First-principles data

DFT-r2SCAN gives M'-TaYO4 (No. 13) a depth of the electron polaron state below the conduction band minimum of 1.39 eV, a stabilization energy due to electron self-trapping of 0.49 eV and a depth of the small electron polaron state localised on tantalum of 1.39 eV.
DFT-r2SCAN gives the (10-11) surface plane of Hf2S (No. 194) a surface energy per unit area of 1.9 J m-2.
r²SCANh gives Sn8Cd3Be4RuP16 (No. 1) a theoretical VBM–CBM gap of 0.6 eV.
DFT-r2SCAN predicts that Li32RuTa31O64 (Amm2) has an enthalpy of formation of -2.5 eV per atom.
r²SCANh gives TiS2 (I41md) (no spin) a theoretical minimum direct energy gap of 0.46 eV and a crystal density of 3.15 g/cm³. Experimentally, TiS2 (C6, P-3m1) has a density of 3.27 g/cm³.
r²SCAN+U gives ilmenite-type CuVO3 (R-3) an elongation of the equilibrium crystal habit of 1, an equilibrium morphology flatness of 1.486, a Wulff area ratio A_{hkl}/A_total for the dominant form of 37 %, an area-weighted mean surface energy from the Wulff construction of 0.58 J m-2, an E_form (5 nm NP) of -1.748 eV per atom and a Wadell sphericity of the Wulff polyhedron of 0.91.
DFT-r2SCAN gives GaCu15Ba16O24 (No. 8) a crystal density of 5.05 g/cm³, an energy relative to competing phases of 93 meV per atom and a cohesive energy of the solid of 4.73 eV per atom.
r²SCANh gives PrTlTe2 (No. 166) (remark: 4f levels left out) a theoretical VBM–CBM gap of 1.3 eV.
DFT-r2SCAN gives the neutral carbon vacancy in Mo2Ho2C3 (No. 12) (remark: 4f moments left out) a ΔM_tot per vacancy of 0.00 μ_B.
DFT-r2SCAN gives the (1 1 0) surface plane of PtBiS (No. 198) a surface energy per unit area of 0.6 J m-2.
DFT-r2SCAN predicts that CdI2-type PdTe2 has an average volume per atom of 25 Å^3/atom. In the lab, it shows a volume of 23.90 Å³/atom (113 K, diffraction).
r²SCAN+rVV10 gives Bi2InAu3 (No. 166) an enthalpy of formation of 0.0 eV per atom.